* Sn6SiC (P3m1), (0001) plane strained biaxially by +0.75%: PET-OMat-S (machine-learned potential) (remark: without LO-TO splitting) highest optical phonon frequency at Γ 497 cm⁻¹
* AcKSe2 (R-3m), (0001) plane strained biaxially by -3%: DFT-r2SCAN energy difference ΔE with respect to the unstrained lattice 14.78 meV per atom, mean in-plane normal stress in the tension-positive convention -2.338 GPa
* Ti2CN4 (P-3m1): DFT-HSE06 calculated direct gap Eg,dir 2.623 eV
* CsTlCu2Cl4 (I222): PET-OMAD-S (machine-learned potential) ΔHf -0.96 eV per atom
* ScHfV2P2 (I4mm): AM05 calculated electronic band gap 0.00 eV
* Ca2Zn3O5 (R-3m): DFT-PBEsol minimum optical phonon frequency ω_min at the Γ point (imaginary modes negative) 74.65 cm⁻¹, directionally averaged lattice thermal conductivity κL at 300 K 3.224 W/(m·K), lattice thermal conductivity κ⊥ (normal to c) at 300 K 3.516 W/(m·K), c-axis phonon thermal conductivity κph at T = 300 K 2.641 W/(m·K), mean phonon thermal conductivity κph at 300 K, excluding phonon-isotope scattering 3.241 W/(m·K)
* In4Ga2P3As3 (P3m1), P = 2 GPa: DFT-HSE06 lattice constant a 4.103 Å, lattice parameter c 20.20 Å, calculated density 5.168 g/cm3, average nearest-neighbor distance 2.469 Å, shortest In nearest-neighbour distance 2.520 Å, maximum first-shell In–neighbour separation r_max 2.614 Å
* CdPbF6 (R-3): DFT-r2SCAN calculated electronic band gap 3.07 eV
* MgLa2 (I4/mmm): DFT-HSE06 calculated electronic band gap 0.00 eV
* RhCuTe4 (P2/m): DFT-HSE06 minimum optical phonon frequency ω_min at the Γ point (imaginary modes negative) 60.49 cm⁻¹
* Bi2Sb2SeSTe4 (P2/m): SCAN+rVV10 (remark: doubtful: the gap is so narrow that the bands may be crossed or inverted) calculated electronic band gap 0.14 eV
* Nb2GaP (R-3m): DFT-HSE06 volume per atom 16.9 Å³ per atom
* SnHgS2 (P3m1), +1.5% uniaxial strain along [11-20]: DFT-r2SCAN minimum optical phonon frequency ω_min at the Γ point (imaginary modes negative) 13.84 cm⁻¹
* BaZnGa2Ge (I-4m2): optB88-vdW calculated electronic band gap 0.00 eV
* Ti3ZnB4 (Pmmm): DFT-r2SCAN lattice constant a 3.027 Å, unit-cell edge length b 3.244 Å, lattice parameter c 8.244 Å, calculated density 5.174 g/cm3, average nearest-neighbor distance 2.044 Å
* Zr3Sc3Ru2Pd4 (I4/mmm): DFT-r2SCAN near-Fermi-level density of states (DOS, window half-width ≈ 0.4 eV) 0.633 states/eV per atom, G_VRH 49.18 GPa, E_VRH 132.6 GPa, second-order elastic constant C11 207.8 GPa, second-order elastic constant C12 111.8 GPa, second-order elastic constant C13 119.3 GPa
* LiScNiSn (F-43m): DFT-PBEsol (remark: doubtful) ε(0) 29.1
* Mg2HgGe (Fm-3m): DFT (LDA) ΔHf -0.23 eV per atom
* Y2AsPSe8 (C2): r2SCAN+D3(BJ) calculated direct gap Eg,dir 1.226 eV
* CsAu2PSe4 (I222), at 1.5 GPa: HISS (remark: without LO-TO splitting) highest optical phonon frequency at Γ 469 cm⁻¹
* antiperovskite Sc3AlC (Pm-3m): TM volume per atom 18.1 Å³ per atom
* rhombohedral molybdenum diboride: DFT-PBEsol ΔHf -0.49 eV per atom [experiment: MoB2 (hexagonal, P6/mmm): formation enthalpy -96.2 kJ/mol, or -0.332 eV/atom (298 K)]
* Ba4Hf3SnO12 (P4/mmm): DFT-PBEsol ΔHf -3.15 eV per atom
* Ga4PAs3 (I-42m): DFT-PBEsol Debye temperature from elastic wave velocities 354.0 K
* CsNaK2I4 (P2/m): DFT-PBEsol volume per atom 44.0 Å³ per atom
* ScPd2Sb (I4/mmm): DFT-PBEsol c-axis resistivity–mean free path product 75.73 10⁻¹⁶ Ω m², Hill-averaged Poisson ratio 0.405, longitudinal wave velocity of the polycrystalline aggregate 4.349 km/s, polycrystalline shear wave velocity 1.736 km/s, Debye temperature from elastic wave velocities 226.5 K
* NiGaAs (P4/nmm): GAM ΔHf -0.18 eV per atom
* Mo2CrMn3 (R-3m), (0001) in-plane biaxial strain of +1%, no out-of-plane cell relaxation: r2SCAN+rVV10 near-Fermi-level density of states (DOS, window half-width ≈ 0.2 eV) 1.375 states/eV per atom, energy difference ΔE with respect to the unstrained lattice 5.109 meV per atom, mean in-plane normal stress in the tension-positive convention 6.403 GPa
* MgScCuSn (F-43m): HISS (remark: without LO-TO splitting) highest optical phonon frequency at Γ 226 cm⁻¹
* Hf2TiSe5S (Cm): rev-vdW-DF2 (remark: doubtful: it includes the strain energy of another functional's geometry) enthalpy of mixing ΔH_mix from the C2/m end members Hf2TiS6 and Hf2TiSe6 4.741 meV per atom
* Tl2Ga2S2TeSe (Pm): DFT (LDA) ΔHf -0.36 eV per atom
* InAlP2 (R3m), +3% biaxial strain in the (11-20) plane, other dimensions held: DFT-HSE06 calculated electronic band gap 1.73 eV [experiment: Al0.5In0.5P (alloy, F-43m): smallest direct gap 2.69 eV (film, 5 K)]